## intermetallic TaWCu2 in Pm
r2SCAN meta-GGA results
lowest ω_opt(Γ) (< 0 if imaginary): 74.19 cm-1

## MgZn4SeTe4 in Imm2, uniaxial [001] strain of -1.2%
DFT-LDA results
average volume per atom: 27.1 Å^3/atom

## intermetallic CoPt3 in C2/m, (001) biaxial strain, ε = +2.4%
r2SCAN meta-GGA results
average volume per atom: 14.8 Å^3/atom
experiment: unstrained CoPt3 (Pm-3m): volume 14.06 Å³/atom (diffraction)

## yttrium gallium nitride (YGaN2) in P3m1, keeping the YAlN2 lattice
PBE0 results
calculated minimum direct band gap: 3.229 eV

## Pt3Te5Se in R3
vdW-DF-cx results
remark: doubtful
average DOS within approximately ±0.2 eV of the Fermi level: 0.418 states/eV per atom

## SrMo2Ge2C in P4/mmm
HSE06 hybrid DFT results
average volume per atom: 17.0 Å^3/atom

## intermetallic RuAg in Pmma
HSE06 hybrid DFT results
average DOS within approximately ±0.2 eV of the Fermi level: 0.450 states/eV per atom
mean Fermi velocity ⟨vF⟩: 5.508 10⁵ m/s

## Sc4AsSe3 in Cmmm, +3% (001) biaxial strain, out-of-plane dimension fixed
vdW-DF2 results
average DOS within approximately ±0.2 eV of the Fermi level: 0.689 states/eV per atom
E(ε) − E(0): 18.00 meV atom⁻¹
average in-plane stress (σxx + σyy)/2 (tensile > 0): 4.206 GPa